According to r²SCAN, B27 YCu has an atomic volume of 21.5 Å³/atom.

According to r2SCANh, Cu6 Ge1 S42 Si5 Y18 (space group #146) has a computed band gap in the presence of spin-orbit coupling of 2.70 eV, a density of 4.06 g/cm3 and an E$_{compound}$ − E$_{competing}$ phases of 0 meV atom⁻¹.

At the r²SCAN level, a (100)-oriented Ca2 Cd2 P3 surface (space group #12) shows a surface energy per unit area of 0.69 J m-2.

According to r²SCAN, a neutral selenium vacancy ($\mathrm{V_{Se}}$) in Ga2 Mg2 Se5 (space group #164) has a M$_{tot}$(with vacancy) − M$_{tot}$(pristine) of 0.00 Bohr magnetons.

According to r2SCAN+rVV10, F6 Sr1 U1 (space group #225) (remark: the magnetic order is undecided) has a maximum atomic magnetic moment μ$_{max}$ of 1.66 Bohr magnetons, a magnetic polarization J of 0.12 T and an energy change from FM to the most stable non-FM ordering of 0.0 meV per magnetic atom.

According to r2SCAN+rVV10, Suzuki-type Li$_{6}$MgCl$_{8}$ (space group #225) has an atomic volume of 17.6 Å³/atom.

At the r²SCAN level, a (101)-oriented Pt1 Zr2 surface (space group #140) shows a surface energy per unit area of 1.84 J m-2.

At the LDA level, Al1 Sb1 shows a computed energy gap of 1.12 eV. Experiment gives it a band gap of 1.6 eV.

At the r²SCAN level, the (100) surface of Y5Ge4 (space group Cmce) (remark: on (100), next to Ge and Y) shows a r2SCAN final-state (FS) energy of H$_{2}$ split into neighbouring adsorbates of -1.14 eV.

At the r²SCAN level, LaMo6S8 (space group R-3) shows a shear modulus of 46 GPa and an E-modulus of 117 GPa.

At the G0W0 with spin-orbit coupling level, As1 O3 Tl1 (space group #148) shows a computed energy gap of 4.32 eV.

According to r²SCAN, a (210)-oriented B1 Na1 Pd3 surface (space group #221) has a vacuum work function of 3.67 eV.

According to r2SCAN+rVV10, As2Te3 (space group P21/c) has a shear modulus of 13 GPa and an E-modulus of 31 GPa.

At the derived from HSE06, and from a hydrogen-like model (on r2SCAN+rVV10's band mass), and from the study of a defect (r2SCAN+rVV10, against HSE06's band edges) level, substitutional zirconium on the antimony site ($\mathrm{Zr_{Sb}}$) in S1 Sb2 Se2 (space group #166) shows a formation energy of ionized Zr with the Fermi level at the conduction band minimum of 0.41 eV.

According to r²SCAN, a (001)-oriented Cu2 S3 Si1 Te1 Zn1 surface (space group #8) has a surface energy per unit area of 0.42 J m-2.

At the r²SCAN level, a (001)-oriented Al2 Au1 Nb1 surface (space group #123) shows a vacuum work function of 4.98 eV.